Calculated properties

crystal  space group  method  result  observed
monoclinic CaFeSi₂O₆  C2/c  HSEsol  isotropic shear modulus 54.6 GPa; isotropic Young's modulus 142 GPa; isotropic Poisson's ratio 0.301; elastic constant C11 217 GPa; elastic constant C12 90.4 GPa; elastic constant C13 70.2 GPa  shear modulus = 61.8 GPa (Brillouin scattering)
L12 ThRh₃  -  optB86b-vdW  lattice constant a 4.102 Å  a = 4.148 Å (L1_2)
monoclinic MgGa₂S₄  C2/c  BLYP  lattice constant a 13.282 Å; lattice constant b 23.242 Å; lattice constant c 6.582 Å; cell angle β 108.14 degrees  -
half-Heusler ZrNiSn  F-43m  HSE06  computed least direct gap 1.23 eV  smallest direct gap = 1.0 eV (half-Heusler, single crystal, optical reflectivity with Kramers-Kronig analysis)
geversite (PtSb₂)  -  HSE06  computed least direct gap 0.34 eV  smallest direct gap = 0.4 eV
Re3B  Cmcm  r2SCAN+D3  lattice constant a 2.888 Å; lattice constant b 9.317 Å; lattice constant c 7.257 Å  a = 2.89, b = 9.313, c = 7.258 Å (diffraction, on the paper's own axes)
rock-salt MnO  Fm-3m  r2SCAN+U  formation energy -1.97 eV per atom  formation enthalpy = -385 kJ/mol (cubic, 298 K)
rock-salt TiC  -  HSE06  formation energy -0.98 eV per atom  formation enthalpy = -43.9 kcal/mol (B1, 298 K)